DFT results

At the GGA-PBEsol level, MgMnSe2 in P4/mmm (remark: not the ground state) shows a volume per atom of 19 A^3/atom. According to PET-MAD-S 1.6 (machine-learned potential), In6IrTeSe in P-62c has a volume per atom of 25 A^3/atom. According to r²SCAN, MgMn2C in R3m has a volume per atom of 13 A^3/atom. At the PET-OMAD-S (machine-learned potential) level, LaTaN2O in Fmmm (+0.5% biaxial strain in the (100) plane) shows a volume per atom of 13 A^3/atom. According to vdW-DF, BaCa2Cu2Ga2 in R-3m (remark: doubtful: it relaxed to a cell whose proportions differ from the given one's by over 8%) has a volume per atom of 28 A^3/atom. According to GGA-PBEsol, GeO2 in C2/m has a volume per atom of 21 A^3/atom. As measured, GeO2 (P42/mnm) has a volume of 9.22 Å³/atom (diffraction). According to rVV10, CSe2 in Cmce has a volume per atom of 28 A^3/atom. At the r²SCAN level, CoPt3GeSi3 in Pm shows a volume per atom of 14 A^3/atom. At the N12 level, Cu2ZnGeTe4 in I-42m (+0.5% biaxial strain in the (110) plane) shows a volume per atom of 27 A^3/atom. At the r2SCAN+D3(BJ) level, W2VS3Se3 in Cm shows a volume per atom of 19 A^3/atom. At the GGA-PBEsol level, Pb3SeTe2 in I4/mmm shows a volume per atom of 32 A^3/atom. According to HSE06+D3, O in P42/mnm (at 4.5 GPa) (remark: doubtful: two programs disagree under rVV10) has a volume per atom of 13 A^3/atom. At the r²SCAN level, Ho2CN2O2 in P-3m1 shows a volume per atom of 14 A^3/atom. At the EAM (force field) level, CoPdNi3 in Imm2 (+1.2% uniaxial strain along [001]) shows a volume per atom of 12 A^3/atom. At the r²SCAN level, MoCu3Al6 in P3m1 shows a volume per atom of 15 A^3/atom. At the GGA-PBEsol level, Sr2Zn3Al in P-6m2 shows a volume per atom of 25 A^3/atom. At the GGA-PBEsol level, Ni6Ag2SnPb11 in Pm shows a volume per atom of 22 A^3/atom. At the GGA-PBEsol level, LaMg5Ga2 in Immm shows a volume per atom of 23 A^3/atom. At the r²SCAN level, ZnMn4Se2Te3 in I-4m2 shows a volume per atom of 29 A^3/atom. According to r²SCAN, BaGa6 in Cmcm has a volume per atom of 22 A^3/atom. At the GGA-PBEsol level, La5Nb2O12 in C2/m (+0.75% uniaxial strain along [100]) shows a volume per atom of 15 A^3/atom. At the HSE06+D3(BJ) level, C3H6N8 in P-1 shows a volume per atom of 9 A^3/atom. Experimentally, it has a volume of 8.57 Å³/atom (150 K, diffraction). At the rev-vdW-DF2 level, sudovikovite (PtSe2) (-1% uniaxial strain along [11-20]) shows a volume per atom of 21 A^3/atom. When unstrained PtSe2 (P-3m1) is measured, the volume is 20.18 Å³/atom (diffraction). At the LDA level, CuAsTe3 in Cmc21 shows a volume per atom of 27 A^3/atom. At the PET-MAD-S 1.6 (machine-learned potential) level, V5Se4 in I4/m (+0.75% biaxial strain in the (001) plane) shows a volume per atom of 16 A^3/atom. According to rigid-ion Morse (force field), BaAl4O7 in C2/c (+1.2% uniaxial strain along [001]) has a volume per atom of 13 A^3/atom. According to HSE, TaMo2 in Fd-3m has a volume per atom of 17 A^3/atom. At the r²SCAN level, MgCd6S7 in R3m shows a volume per atom of 25 A^3/atom. According to r²SCAN, TiNbSi4 in F222 has a volume per atom of 14 A^3/atom. According to PET-OMAD-S (machine-learned potential), CaPbTe2 in P4/mmm has a volume per atom of 32 A^3/atom. According to MACE-MPA-0 (machine-learned potential), BaMgZnBi2 in Cmc21 has a volume per atom of 32 A^3/atom. According to LDA, Hf4TiNbN6 in P3m1 has a volume per atom of 11 A^3/atom.